Calculated properties

Formula  Space group  Case  Functional  Remark  Result  lab value
InGa2Al2N5  Cm  +1.6% [001] uniaxial strain  DFT-PBEsol  -  longest distance from In to its first shell of neighbours 2.144 Å; mean transverse strain -0.561 %  -
MgCdZn2O4  Amm2  -2.4% equibiaxial strain in (001)  DFT-PBE  -  lowest optical phonon at the zone centre (negative if imaginary) 46.46 cm⁻¹  -
In2Ga5As2Sb5  Cm  +1% equibiaxial strain in (100)  PET-OMat-S (machine-learned potential)  -  energy relative to the unstrained cell 1.631 meV/atom; mean in-plane stress, positive in tension 0.869 GPa  -
SrMg2N2  P4mm  -  SevenNet-l3i5 (machine-learned potential)  without LO-TO splitting  top optical phonon 575 cm-1  -
Cu2NbSbO6  R-3  -  DFT-PBE  -  density 6.414 g/cm³; mean distance to the nearest neighbour 2.001 Å; lattice constant a 5.262 Å; lattice constant c 14.18 Å; mean distance from the Cu site to its first shell of neighbours 2.286 Å  -
GaAl3N4  P-43m  +1.6% biaxial strain in the (001) plane  PBE+D3  -  computed band gap 3.3 eV  GaAl3N4 (alloy, P63mc): band gap = 5.2 eV (film, doped, 295 K, photoluminescence)
B2 TmCd  -  -  DFT (LDA)  -  net moment 0.6 μB/atom  -
WSnS2Se2  P-6m2  -  PET-OMat-S (machine-learned potential)  doubtful: it includes the strain energy of another functional's geometry  energy of formation -0.2 eV/atom  -
LaYSc2O6  P-3m1  under biaxial strain of +2.25% in the (0001) plane, other dimensions fixed  DFT (LDA)  -  energy relative to the unstrained cell 15.24 meV/atom; mean in-plane stress, positive in tension 7.798 GPa  -
LaMn4Co3O12  Im-3  -  PBE+U  -  energy of formation -2.0 eV/atom  -
calcium titanium oxide  R3m  -  DFT-PBEsol  -  energy of formation -3.2 eV/atom  CaTiO3 (α): formation enthalpy = -1658.5 kJ/mol (298 K)
Cd7ZnSe8  P3m1  -  DFT (LDA)  -  hole mass (harmonic mean over directions) 0.127 m_e  -